Within DD-r²SCANH, TiSnAg2S4 (Pmn2_1) is found to have a calculated widest gap near the Fermi level of 1.966 eV and a calculated gap between filled and empty levels of 1.966 eV. Within MS-PBEl, SnAuScS2Se (Cmcm) is found to have a calculated widest gap near the Fermi level of 0.412 eV and a calculated gap between filled and empty levels of 0.412 eV. Be substituting for Ge in rutile GeO2 (P42/mnm) (1 in 8) was studied in r²SCAN+D3(BJ) (remark: doubtful: the moment doesn't fit the electron count, so bands are partly filled on this k-mesh), where its calculated widest gap near the Fermi level equals 2.798 eV and its calculated gap between filled and empty levels equals 0.000 eV. As measured, undoped GeO2 (rutile, P42/mnm) has a band gap of 4.68 eV. A germanium dopant on an oxygen site (4-fold site) in perovskite GaYO3 (1 in 24) was studied in DFT-PBEsol, where its calculated widest gap near the Fermi level equals 1.547 eV and its calculated gap between filled and empty levels equals 1.547 eV. Within BLYP, Sn2Si3C2Ge3 (C2) is found to have a calculated widest gap near the Fermi level of 0.222 eV and a calculated gap between filled and empty levels of 0.222 eV. Within rVV10, PtSn3S4Se4 (Pm) is found to have a calculated widest gap near the Fermi level of 0.425 eV and a calculated gap between filled and empty levels of 0.425 eV. Within HSE12s, a neutral Cl vacancy in a sheet of LaH2Cl (72-atom cell) is found to have a calculated widest gap near the Fermi level of 1.993 eV, a calculated gap between filled and empty levels of 0.994 eV, a net spin moment of the cell of 1 μB and a largest spin moment on one atom of 0.047 μB. Ge substituting for Ga in InGaS3 (P61) (1 in 6) was studied in WC, where its calculated widest gap near the Fermi level equals 1.577 eV and its calculated gap between filled and empty levels equals 0.000 eV. As measured, undoped InGaS3 (P61) has a band gap of 2.73 eV (imaging spectroscopic ellipsometry). Within DFT-HSE06, a zinc dopant on a gallium site (site 3 of 6) in Ga6P5Sb (P3m1) (1 in 18) is found to have a calculated widest gap near the Fermi level of 0.626 eV and a calculated gap between filled and empty levels of 0.000 eV. Within SCAN+rVV10, In substituting for Cu in CuPN2 (I-42d) (25% In) (remark: doubtful) is found to have a calculated widest gap near the Fermi level of 0.554 eV. A neutral vacancy on the oxygen sublattice (site 4 of 4) in Ga4BaO7 (C2/c) (24-atom cell) was studied in N12-SX, where its calculated widest gap near the Fermi level equals 3.736 eV and its calculated gap between filled and empty levels equals 3.736 eV. shcherbinaite (V2O5) was studied in r²SCAN+D3(BJ)-ATM, where its calculated widest gap near the Fermi level equals 2.123 eV and its calculated gap between filled and empty levels equals 2.123 eV. Measurements on it find a band gap of 2.3 eV.